| compound | symmetry | method | remark | result | lab value |
|---|---|---|---|---|---|
| Ac2CeCaP4 | P2/m, monoclinic | hybrid DFT (HSE06) | - | computed smallest direct gap 0.41 eV; computed band gap including spin-orbit coupling 0.34 eV; computed spin-orbit-corrected direct band-gap energy 0.34 eV | - |
| PuCuNa2Cl8 | P-1, triclinic | hybrid DFT (HSE06) | - | computed smallest direct gap 2.25 eV | - |
| KDA (potassium dihydrogen arsenate) | I-42d, tetragonal | hybrid DFT (HSE06) | - | computed smallest direct gap 6.39 eV; computed band gap including spin-orbit coupling 6.35 eV | - |
| Bi3O4Cl | C2/c, monoclinic | hybrid DFT (HSE06) | - | computed smallest direct gap 3.63 eV; computed band gap including spin-orbit coupling 3.36 eV; computed spin-orbit-corrected direct band-gap energy 3.36 eV | band gap 3.16 eV (powder, optical absorption edge) |
| Li7IrO6 | R3 | hybrid DFT (HSE06) | - | computed smallest direct gap 1.65 eV | - |
| germanium ditelluride | Fdd2, orthorhombic | hybrid DFT (HSE06) | - | computed smallest direct gap 1.28 eV; computed band gap including spin-orbit coupling 1.04 eV; computed spin-orbit-corrected direct band-gap energy 1.04 eV | GeTe2 (phase not stated): optical gap 0.81 eV (film, annealed at 120 °C, partly crystallised, Tauc plot) |
| Fe2MgYO6 | P1, triclinic | hybrid DFT (HSE06) | - | computed smallest direct gap 1.63 eV | - |
| CdTbRbBr6 | P-31c, trigonal | r2SCAN+rVV10 | 4f levels left out | computed smallest direct gap 3.98 eV | - |
| Cs2TiI2Br4 | I4/mmm | hybrid DFT (HSE06) | - | computed smallest direct gap 2.17 eV; computed band gap including spin-orbit coupling 1.89 eV; computed spin-orbit-corrected direct band-gap energy 1.94 eV | Cs2TiI2Br4 (phase not stated): band gap 1.38 eV |
| CdHgBr3 | C2/m, monoclinic | hybrid DFT (HSE06) | - | computed smallest direct gap 3.52 eV; computed band gap including spin-orbit coupling 3.50 eV; computed spin-orbit-corrected direct band-gap energy 3.50 eV | - |
| KRbTeSe4 | Cm, monoclinic | hybrid DFT (HSE06) | - | computed smallest direct gap 1.72 eV; computed band gap including spin-orbit coupling 1.53 eV; computed spin-orbit-corrected direct band-gap energy 1.69 eV | - |
| CsKWF6 | P-31c | hybrid DFT (HSE06) | - | computed smallest direct gap 2.10 eV | - |
| NaLiMgO2 | P3m1 | hybrid DFT (HSE06) | - | computed smallest direct gap 4.64 eV; computed band gap including spin-orbit coupling 4.63 eV | - |
| Na2CrO4·4H2O | P21/c, monoclinic | hybrid DFT (HSE06) | - | computed smallest direct gap 4.75 eV; computed band gap including spin-orbit coupling 4.73 eV | - |
| FeBa2N2 | C2/m, monoclinic | hybrid DFT (HSE06) | - | computed smallest direct gap 1.16 eV | - |
| AgSrSCl | R-3m, rhombohedral | hybrid DFT (HSE06) | - | computed smallest direct gap 2.82 eV; computed band gap including spin-orbit coupling 2.79 eV | - |